{"compound": "BaGdO2", "space_group": "R-3m", "system": "(01-12) surface", "method": "DFT (r2SCAN)", "surface energy per unit area [J/m^2]": 0.55}
{"compound": "PbZn₁₅Ta₈N₂₄", "space_group": "P1", "method": "r²SCANh", "theoretical energy gap [eV]": 2.32}
{"compound": "Ta2Nb2C3", "space_group": "R-3m", "method": "DFT (r2SCAN)", "net spin moment [μB per atom]": 0.00}
{"compound": "Bi4As3Se", "space_group": "Pm", "system": "(001) surface", "method": "r²SCAN+rVV10", "surface energy per unit area [J/m^2]": 0.39}
{"compound": "MgZrAl2", "space_group": "P4/mmm", "system": "(211) surface", "method": "DFT (r2SCAN)", "surface energy per unit area [J/m^2]": 1.60}
{"compound": "TaNb₆Ga", "space_group": "Pm-3", "system": "(221) facet", "method": "DFT (r2SCAN)", "surface energy per unit area [J/m^2]": 2.52}
{"compound": "Mo₃CoB₃", "space_group": "Cmcm", "method": "DFT (r2SCAN)", "net spin moment [μB per atom]": 0.00}
{"compound": "La₂Cu₂Al", "space_group": "Immm", "system": "(001) facet", "method": "r²SCAN+rVV10", "work function Φ [eV]": 2.16}
{"compound": "Sc2FeRh5B2", "space_group": "P4/mbm", "method": "DFT (r2SCAN)", "net spin moment [μB per atom]": 0.47, "experiment": "saturation moment per atom = 0.33 μB (ordered Ti3Co5B2 type, maximum measured value)"}
{"compound": "Sm₂CoC", "space_group": "Immm", "method": "DFT (r2SCAN)", "remark": "4f moments left out", "net spin moment [μB per atom]": 0.00}
{"compound": "MgSi", "space_group": "P2₁/m", "system": "dilute Ir solute", "method": "DFT (r2SCAN)", "enthalpy of dissolution per Ir atom [eV]": -1.45, "enthalpy of solution of Ir at saturation [eV]": 0.51, "Ir solute misfit volume ΔV [Å³]": 1.9}
{"compound": "Y₃Si₅ON₉", "space_group": "Pbcm", "method": "DFT (r2SCAN)", "mean atomic volume [Å³/atom]": 11.9, "experiment": "volume = 11.82 Å³/atom (150 K, diffraction)"}
{"compound": "Zr₃Rh₅", "space_group": "Cmcm", "method": "DFT (r2SCAN)", "B0 [GPa]": 196}
{"compound": "Hf₂TiO₆", "space_group": "P4₂/mnm", "method": "a learned potential, on slabs that it relaxed and DFT didn't", "Wulff-averaged surface energy from slabs optimized by a machine learning interatomic potential without DFT relaxation [J/m^2]": 1.32, "area fraction of the dominant facet family in the Wulff shape (MLIP-relaxed slabs, no DFT relaxation) [%]": 55, "flatness of the Wulff construction from slabs optimized with a machine-learned interatomic potential and not with DFT": 1, "equilibrium crystal shape (ECS) elongation from MLFF-relaxed slabs without DFT relaxation": 1.42, "sphericity Ψ of the Wulff construction from slabs optimized with a machine-learned interatomic potential and not with DFT": 0.89}
{"compound": "Zr₅BN₄", "space_group": "Cmcm", "method": "DFT (r2SCAN)", "crystallographic density Dx [g/cm3]": 7.01, "formation energy ΔEcp relative to the most competing phases [meV per atom]": 36, "cohesion energy [eV/atom]": 7.08, "density of states at the Fermi level [per eV per atom]": 0.29}
{"compound": "MoHg8As7P8", "space_group": "P1", "method": "r²SCAN+rVV10", "E_f [eV/atom]": 0.12}